Simulation summary

[r2SCAN+D3(BJ)] 1T-niobium(IV) telluride, +0.75% strain applied along the [11-20] axis: unit cell dimension a = 3.691 Å, c lattice constant = 6.836 Å, D_calc = 7.136 g/cm^3, mean nearest-neighbour (NN) spacing = 2.795 Å, d_min(Nb–first shell) = 2.795 Å, distance from niobium to the furthest atom in its first coordination sphere = 2.800 Å [observed: NbTe2 (P-3m1): a = 3.66 Å (nanostructure); unstrained NbTe2 (C2/m): density 7.6 g/cm³]
[r2SCAN] AuPbTeF in No. 129, under 6 GPa: unit cell dimension a = 4.135 Å, c lattice constant = 9.623 Å, D_calc = 11.12 g/cm^3, mean nearest-neighbour (NN) spacing = 2.696 Å, average nearest-neighbor distance at the 8-coordinate Au site = 2.896 Å
[r2SCAN] AlB₂N₃ in No. 156, biaxial ε∥ = -1%, (11-20) plane: unit cell dimension a = 2.735 Å, c lattice constant = 6.695 Å, D_calc = 3.444 g/cm^3, mean nearest-neighbour (NN) spacing = 1.579 Å, d_min(B–first shell) = 1.511 Å, distance from boron to the furthest atom in its first coordination sphere = 1.679 Å
[r2SCAN] InGa₃As₂Sb₂ in No. 6: unit cell dimension a = 6.969 Å, unit-cell edge length b = 4.246 Å, c lattice constant = 7.340 Å, D_calc = 5.485 g/cm^3, mean nearest-neighbour (NN) spacing = 2.533 Å, lattice angle β of the conventional cell = 90.12 degrees
[HSE06] NaLiSeO₄ in No. 82: unit cell dimension a = 5.237 Å, c lattice constant = 7.665 Å, D_calc = 2.731 g/cm^3, mean nearest-neighbour (NN) spacing = 1.788 Å
[r2SCAN+rVV10] HfSeTe in No. 156, under 3 GPa: unit cell dimension a = 3.794 Å, c lattice constant = 6.230 Å, D_calc = 8.235 g/cm^3, mean nearest-neighbour (NN) spacing = 2.717 Å, d_min(Hf–first shell) = 2.646 Å, distance from hafnium to the furthest atom in its first coordination sphere = 2.858 Å
[HSE06+D3] elemental sulfur (S) in No. 154, -0.75% strain applied along the [0001] axis: unit cell dimension a = 8.041 Å, c lattice constant = 4.294 Å, D_calc = 1.993 g/cm^3, mean nearest-neighbour (NN) spacing = 2.038 Å, d_min(S–first shell) = 2.036 Å, distance from sulfur to the furthest atom in its first coordination sphere = 2.041 Å [observed: unstrained S (rhombic α, Fddd): density 2.07 g/cm³ (293 K)]
[r2SCAN] ordered CoGa₀.₅Al₀.₅ in No. 225: unit cell dimension a = 5.665 Å, D_calc = 7.840 g/cm^3, mean nearest-neighbour (NN) spacing = 2.453 Å
[r2SCAN] Pt4NbV3 in I4/mmm: unit cell dimension a = 5.426 Å, c lattice constant = 7.920 Å, D_calc = 14.61 g/cm^3, mean nearest-neighbour (NN) spacing = 2.713 Å
[r2SCAN] Hf₂ZnGa in No. 38: unit cell dimension a = 4.052 Å, unit-cell edge length b = 3.374 Å, c lattice constant = 10.64 Å, D_calc = 11.23 g/cm^3, mean nearest-neighbour (NN) spacing = 2.667 Å
[HSE06] MgZn₄SSe₄ in No. 119: unit cell dimension a = 4.021 Å, c lattice constant = 28.56 Å, D_calc = 4.558 g/cm^3, mean nearest-neighbour (NN) spacing = 2.451 Å, d_min(Se–first shell) = 2.465 Å, distance from selenium to the furthest atom in its first coordination sphere = 2.552 Å
[PBEsol] Zr₂FeZn₃ in No. 166: unit cell dimension a = 5.069 Å, c lattice constant = 12.48 Å, D_calc = 7.794 g/cm^3, mean nearest-neighbour (NN) spacing = 2.672 Å